Calculated properties

Calculations on In3Ga2AsSb4 (space group R3m) with PET-OMAD-S (machine-learned potential) (remark: without LO-TO splitting) yield a highest Γ-point phonon frequency of 235 cm⁻¹.

Calculations on C9H5N (space group P-1, triclinic) (at 2 GPa) with rVV10 (remark: without LO-TO splitting) yield a highest Γ-point phonon frequency of 3148 cm⁻¹.

Calculations on WRu5Si4 (space group P4/mmm) with PBEsol (remark: without LO-TO splitting) yield a highest Γ-point phonon frequency of 467 cm⁻¹.

Calculations on Ge6H22N2O6P2 (space group P21/c) with MACE-MPA-0+D3(BJ) (machine-learned potential) (remark: without LO-TO splitting) yield a highest Γ-point phonon frequency of 3621 cm⁻¹.

With PBEsol, we obtain for MgCoSn (space group P4/nmm) (remark: without LO-TO splitting) a highest Γ-point phonon frequency of 268 cm⁻¹.

Calculations on CsCl-type HfRu (+3% strain along [111], no Poisson relaxation) with PET-MAD-S 1.6 (machine-learned potential) (remark: without LO-TO splitting) yield a highest Γ-point phonon frequency of 149 cm⁻¹.

With PBEsol, we obtain for GaInO3 (space group R3m) (remark: without LO-TO splitting) a highest Γ-point phonon frequency of 633 cm⁻¹.

Calculations on Ta3Ru4Ti (space group I4/mmm, tetragonal) with PBEsol (remark: without LO-TO splitting) yield a highest Γ-point phonon frequency of 262 cm⁻¹.

With PET-MAD-S 1.6 (machine-learned potential), we obtain for Ag3AlB8 (space group P6/mmm, hexagonal) (remark: without LO-TO splitting) a highest Γ-point phonon frequency of 863 cm⁻¹.

Calculations on Al2Ge2O7 (space group P43212) with r2SCAN (remark: without LO-TO splitting) yield a highest Γ-point phonon frequency of 960 cm⁻¹.

Calculations on IrZn7 (space group Fm-3m) with PBEsol (remark: without LO-TO splitting) yield a highest Γ-point phonon frequency of 226 cm⁻¹.

With r2SCAN+D3(BJ), we obtain for C4H12F4O2Se2Sn2 (space group P-1, triclinic) (remark: without LO-TO splitting) a highest Γ-point phonon frequency of 3174 cm⁻¹.

With PET-OMat-S (machine-learned potential), we obtain for Hf3NbC2N2 (space group R-3m, rhombohedral) (remark: without LO-TO splitting) a highest Γ-point phonon frequency of 627 cm⁻¹.

Experiment gives unstrained ZrSiS (tetragonal PbFCl-type, P4/nmm) a highest zone-centre phonon of 347 cm⁻¹ (single crystal, 300 K, Raman spectroscopy). With PBEsol, we obtain for ZrSiS (space group P4/nmm) (-1% biaxial strain in the (110) plane) (remark: without LO-TO splitting) a highest Γ-point phonon frequency of 388 cm⁻¹.

Calculations on ZrRhPdAg (space group Pmmm, orthorhombic) with PET-OMat-S (machine-learned potential) (remark: without LO-TO splitting) yield a highest Γ-point phonon frequency of 202 cm⁻¹.

With MACE-MPA-0 (machine-learned potential), we obtain for FeZn6 (space group Fm-3m, cubic) (remark: without LO-TO splitting) a highest Γ-point phonon frequency of 239 cm⁻¹.

Calculations on CoPtSi2 (space group Pmc21, orthorhombic) with SevenNet-l3i5 (machine-learned potential) (remark: without LO-TO splitting) yield a highest Γ-point phonon frequency of 374 cm⁻¹.

Calculations on Co2AlGe (space group Fm-3m, cubic) with PBEsol (remark: without LO-TO splitting) yield a highest Γ-point phonon frequency of 334 cm⁻¹.

With vdW-DF-cx, we obtain for SrRhIrGe2 (space group I-4m2) (remark: without LO-TO splitting) a highest Γ-point phonon frequency of 265 cm⁻¹.

With PET-OMat-S (machine-learned potential), we obtain for Ta4V6PbSi (space group P-3m1, trigonal) (remark: without LO-TO splitting) a highest Γ-point phonon frequency of 406 cm⁻¹.

With MACE-MPA-0 (machine-learned potential), we obtain for TaMnRh6 (space group P4/mmm, tetragonal) (remark: without LO-TO splitting) a highest Γ-point phonon frequency of 230 cm⁻¹.

With PET-OMat-S (machine-learned potential), we obtain for InAl2BSb4 (space group P-4m2, tetragonal) (remark: without LO-TO splitting) a highest Γ-point phonon frequency of 465 cm⁻¹.

Calculations on TiMo3V2N6 (space group P3m1, trigonal) with PET-OMat-S (machine-learned potential) (remark: without LO-TO splitting) yield a highest Γ-point phonon frequency of 590 cm⁻¹.

Calculations on C7H9N (space group C2/c, monoclinic) (at 1.5 GPa) with HSE06+D3 (remark: without LO-TO splitting) yield a highest Γ-point phonon frequency of 3189 cm⁻¹.